{"formula": "NbMoTi2O8", "sg": "C222", "case": "biaxially strained by -4.5% in the (001) plane", "xc": "DFT-LDA", "net moment [μB/atom]": 0.18}
{"formula": "VTi2C2", "sg": "P63/mmc", "xc": "DFT (PBEsol)", "volume [Å³/atom]": 11.4}
{"formula": "Sn3S4SeTe", "sg": "P3m1", "xc": "rev-vdW-DF2", "energy of formation [eV/atom]": -0.38}
{"formula": "La4PTe2Se", "sg": "P2/m", "case": "on the lattice of La4PTe2S", "xc": "DFT (r2SCAN)", "density of states within about 0.2 eV of the Fermi level [states/eV per atom]": 0.440, "shear modulus (Hill average) [GPa]": 36.88, "Young's modulus (Hill average) [GPa]": 94.47, "Poisson's ratio (Hill average)": 0.281, "longitudinal speed of sound in a polycrystal [km/s]": 4.381, "transverse speed of sound in a polycrystal [km/s]": 2.418}
{"formula": "NbFe2", "sg": "Fd-3m", "xc": "DFT (PBEsol)", "net moment [μB/atom]": 0.55}
{"formula": "Sc2GaF9", "sg": "P-3m1", "case": "-1.2% uniaxial strain along [0001]", "xc": "hybrid DFT (HSE06)", "mean transverse strain [%]": 0.479}
{"formula": "Ga2B3N5", "sg": "Cm", "case": "biaxially strained by +0.75% in the (010) plane", "xc": "hybrid DFT (HSE06)", "calculated band gap [eV]": 4.15}
{"formula": "GaNbF8", "sg": "Cmmm", "xc": "hybrid DFT (HSE06)", "calculated band gap [eV]": 5.45}
{"formula": "C3NH5I", "case": "two-dimensional crystal, lattice fixed to that of C3NH5Br", "xc": "HSEsol", "remark": "without LO-TO splitting", "top optical phonon [cm-1]": 3205}
{"formula": "C3H12AlN", "sg": "R3m", "case": "+3.6% biaxial strain in (11-20), no Poisson relaxation", "xc": "DFT-LDA", "remark": "doubtful", "mean electron mass [m_e]": 1.92}
{"formula": "Nb3VSe10", "sg": "Pm", "case": "biaxially strained by +2% in the (001) plane", "xc": "HSE03", "calculated smallest direct gap [eV]": 0.341}
{"formula": "YAl2Ga6", "sg": "P6/mmm", "xc": "PET-OMat-S (machine-learned potential)", "volume [Å³/atom]": 18.9}
{"formula": "HfTaSnTe6", "sg": "P3m1", "case": "ε_[11-20] = +1%, uniaxial", "xc": "rev-vdW-DF2", "volume [Å³/atom]": 29.8}
{"formula": "Rb2ReF6", "sg": "P-3m1", "case": "lattice fixed to that of K2ReF6", "xc": "DFT (PBEsol)", "bulk modulus [GPa]": 49}
{"formula": "α-krypton difluoride", "sg": "I4/mmm", "case": "under an applied pressure of 2 GPa", "xc": "DFT-LDA", "lowest optical phonon at the zone centre (negative if imaginary) [cm⁻¹]": 180.8}
{"formula": "Sc3Fe2Co6Ni", "sg": "R-3m", "xc": "DFT (r2SCAN)", "volume [Å³/atom]": 13.4}
{"formula": "In3AlP2Sb2", "sg": "P3m1", "case": "biaxially strained by -0.5% in the (10-10) plane", "xc": "DFT (PBEsol)", "energy relative to the unstrained cell [meV/atom]": 0.397, "mean in-plane stress, positive in tension [GPa]": -0.478}
{"formula": "CoPt4Ni3Si4", "sg": "Pm", "case": "-1.5% biaxial strain in the (001) plane", "xc": "DFT (r2SCAN)", "density of states within about 0.4 eV of the Fermi level [states/eV per atom]": 0.272, "energy relative to the unstrained cell [meV/atom]": 5.314, "mean in-plane stress, positive in tension [GPa]": -4.465}
{"formula": "platinum (Pt)", "sg": "R-3m", "case": "biaxially strained by +1% in the (0001) plane", "xc": "DFT (PBEsol)", "calculated band gap [eV]": 0.00, "lab value": "unstrained Pt (Fm-3m): band gap = 0 eV (a metal, no gap)"}
{"formula": "Lu4Co2NiZn", "sg": "R-3m", "xc": "DFT (PBEsol)", "energy of formation [eV/atom]": -0.29}
{"formula": "triniobium aluminide (Nb3Al)", "sg": "P4/mmm", "case": "[110], [001] shear strain component = +3%", "xc": "DFT (PBEsol)", "density of states within about 0.2 eV of the Fermi level [states/eV per atom]": 0.665, "energy relative to the unstrained cell [meV/atom]": 2.699, "shear stress [GPa]": 1.734}
{"formula": "iron(II) selenide (FeSe)", "sg": "P63/mmc", "xc": "DFT-LDA", "remark": "doubtful: it relaxed to a cell whose proportions differ from the given one's by over 8%", "energy of formation [eV/atom]": -0.22, "lab value": "formation enthalpy = -75 kJ/mol (NiAs type, 298 K)"}
{"formula": "stannous oxide (SnO)", "sg": "Pmn21", "case": "biaxially strained by -1.5% in the (100) plane", "xc": "r²SCAN+rVV10", "volume [Å³/atom]": 18.4, "lab value": "unstrained SnO (P4/nmm): volume = 17.46 Å³/atom (diffraction)"}
{"formula": "Co4Ga3Al", "sg": "R-3m", "xc": "HSEsol", "volume [Å³/atom]": 11.0}